First-principles data

Formula	Space group	Case	Method	Atomic volume [Å³/atom]	measured
hexagonal CuH	P6₃mc	+2.4% biaxial strain in the (0001) plane	DFT-LDA	7.6	unstrained CuH (P63mc): volume = 8.36 Å³/atom (diffraction)
trigonal SrScAg₂Ga₂	P3̄m1	+2.25% uniaxial strain along [0001]	HSE	22.9	-
cubic TaMo₁₅	Pm3̄m	+1.5% biaxial strain in the (001) plane	GGA-PBEsol	15.7	-
monoclinic Pd₃Se₄	C2/m	-	GGA-PBEsol	18.9	-
monoclinic Ti₆P₂O	C2/m	-	HSE	13.6	-
monoclinic Si₅Ge₃Sn₂	Cm	+0.75% uniaxial strain along [001]	SevenNet-0 (machine-learned potential)	24.0	-
tetragonal RuIn₃	P4₂/mnm	-	PET-MAD-S 1.6 (machine-learned potential)	22.3	-
triclinic C₁₈H₁₀Cl₂O₂S₂	P1̄	-	HSE06+D3	11.5	volume = 11.20 Å³/atom (130 K, diffraction)
B19 TiPt	-	+3% uniaxial strain along [010]	MACE-MPA-0 (machine-learned potential)	15.8	unstrained TiPt (Pm-3m): volume = 16.26 Å³/atom (diffraction)
tetragonal Zr₂AuNiCu₂In₂	P4̄m2	-	GGA-PBEsol	16.5	-
Sr4N2FI	R-3m	-	PET-MAD-S 1.6 (machine-learned potential)	22.9	-
triclinic Ag₂InGaSeTe₃	P1	P1 order with 67% unlike pairs	MACE-MPA-0 (machine-learned potential)	31.8	-